Computed values

GaBr2I (space group P63/mmc), -0.5% biaxial strain in the (11-20) plane
functional: DFT-r2SCAN
V/N: 41.0 Å3/atom

Ru2Si (space group P-62m), on the lattice of Pd2Si
functional: DFT-PBEsol
mean NN distance: 2.473 Å
first-shell ⟨d⟩ at the Ru site: 2.650 Å

D022 VPt3, +1% biaxial strain in the (100) plane
functional: DFT (LDA)
net spin moment: 0.09 Bohr magnetons per atom
experiment: unstrained VPt3 (I4/mmm): saturation moment per atom 0.025 μB (4.2 K, high-field magnetization to 150 kOe)

Sn2AsI (space group R-3m)
functional: OFR2
theoretical electronic band gap: 0.00 eV